Simulation summary

At the rev-vdW-DF2 level, VGaC2 [Cm, #8] (remark: doubtful: it includes the strain energy of another functional's geometry) shows a formation enthalpy of 0.35 eV/atom.
At the DFT-PBE level, AlIn3O6 [R3, #146] ([11-20]–[0001] shear strain: +1.5%) (remark: doubtful) shows a reciprocal of the direction-averaged inverse hole effective mass of 2.613 m_e.
At the GW (G0W0 from PBE) level, ScY3O6 [R3, #146] shows a calculated energy gap of 6.19 eV.
According to vdW-DF, BVO4 [I-4, #82] has an atomic volume of 14.1 A^3/atom.
According to rev-vdW-DF2, tungsten trisulfide [P-42_1m, #113] (remark: doubtful: it includes the strain energy of another functional's geometry) has a formation enthalpy of -0.25 eV/atom.
According to rev-vdW-DF2, Cu5Pt [Cmmm, #65] (under uniaxial strain of +1% in the [001] direction) has an average DOS within approximately ±0.2 eV of the Fermi level of 0.319 states/eV per atom.
According to DFT-PBEsol, NaCl-type cupric oxide (under 12 GPa pressure) has an atomic volume of 8.6 A^3/atom. Experimentally, CuO (C2/c) at ambient pressure has a volume of 10.13 Å³/atom (diffraction).
At the DFT-PBEsol level, Ni5PtFeMn [Imma, #74] shows a magnetic moment per atom of 1.20 μB/atom.
At the PET-OMAD-S (machine-learned potential) level, Mg4WSiO8 [P3m1] shows an atomic volume of 11.1 A^3/atom.
At the SevenNet-0 (machine-learned potential) level, Ga4Sb3P [P-43m, #215] shows a Hill-averaged shear modulus GH of 15.99 GPa, an isotropic Young's modulus in the Voigt–Reuss–Hill (VRH) scheme of 42.90 GPa, an elastic tensor component C11 of 61.25 GPa, an elastic tensor component C12 of 36.95 GPa, an elastic tensor component C44 of 19.22 GPa and a ν (Hill average) of 0.341.
According to DFT-r2SCAN, MgZnSi2As4 [I-4] (-3.6% uniaxial strain along [110]) (remark: doubtful) has a CBM effective mass of 0.25 m_e.
According to SCAN, PtCo [Pm-3m, #221] has an average DOS within approximately ±0.2 eV of the Fermi level of 0.684 states/eV per atom, a ⟨vF⟩ of 4.844 10⁵ m/s, a spin polarization ratio near the Fermi energy of -72.42 % and a largest single-site spin moment (m_max) of 2.147 Bohr magnetons. Measurements on PtCo (P4/mmm) find an ordered moment of 1.7 μB (for Co, on a powder).